First-principles data

1. lithium scandium gallium sulfide (Li3ScGa2S6), 2D sheet, cell parameters taken from Li3AlGa2S6: DFT (PBE) E_vac − E_VBM 7.1 eV
2. HfMoCN in P3m1, no. 156: PET-OMat-S (machine-learned potential) C44 138.0 GPa, Poisson's ratio ν_H in the Hill approximation 0.242, v_L (polycrystal) 6.866 km/s, polycrystalline transverse sound velocity 4.004 km/s, θ_D from the mean sound velocity 590.7 K
3. calcium lead tin fluoride (Ca2PbSnF8) in P4mm, no. 99: DFT-LDA (remark: doubtful: it includes the strain energy of another functional's geometry) E_f -3.2 eV/atom
4. cubic ZnS: revPBE electron effective mass m* 0.18 m0 [measured: electron mass = 0.2 m_e (infrared cyclotron resonance in pulsed fields)]
5. cubic PbHfO3 in Pm-3m, at 16 GPa: DFT (PBEsol) a-axis length 4.006 Å, density 11.20 g/cm³, mean NN distance 2.169 Å, shortest O–neighbor distance in the first coordination shell 2.003 Å, longest O bond length in the first coordination shell 2.003 Å, change in cell volume -7.209 %
6. TiMoCN in P3m1, no. 156, -1% strain applied along the [1-100] axis: CHGNet 0.3.0 (machine-learned potential) E(ε) − E(0) 0.609 meV/atom, uniaxial stress (tension positive) -1.908 GPa
7. In2Ga2P3As in R3m, no. 160, biaxial ε_∥ = +1.5%, (0001) plane: RPBE V/N 26 Å³/atom
8. Hf4CN3 in C2/m, +3% biaxial strain in the (001) plane, other dimensions held: optB88-vdW DOS near E_F (about ±0.2 eV) 0.286 states/eV per atom
9. tantalum niobium silicide (Ta2NbSi6) in C222, no. 21, biaxial ε_∥ = -1.5%, (001) plane: DFT (PBE) longest Nb bond length in the first coordination shell 2.793 Å, strain perpendicular to the (001) plane 0.541 %
10. MoWS4 in P21/c, at 5 GPa: DFT (PBEsol) theoretical band gap E_g 0.0 eV [measured: MoWS4 (alloy, P63/mmc) at ambient pressure: band gap = 1.4 eV (photoluminescence at ambient conditions)]
11. WMoN2 in P63/mmc: DFT (PBE) V/N 10 Å³/atom
12. CoSe in P63/mmc, at 2 GPa: PET-OMat-S (machine-learned potential) (remark: without LO-TO splitting) ω_max(Γ) 232 1/cm
13. wurtzite ZnSe in P63mc, no. 186, initially wurtzite: vdW-DF2 V/N 25 Å³/atom [measured: volume = 22.39 Å³/atom (diffraction)]
14. scandium indium gallium oxide (ScIn2GaO6) in R3, no. 146: DFT (PBE) (remark: doubtful: it includes the strain energy of another functional's geometry) E_f -2.0 eV/atom
15. magnesium tin sulfide (MgSnS2) in P4mm, no. 99: rev-vdW-DF2 lowest Γ-point phonon frequency excluding acoustic modes (imaginary reported as negative) 68.06 1/cm
16. GeS, 2D sheet: r2SCAN meta-GGA electron affinity 3.3 eV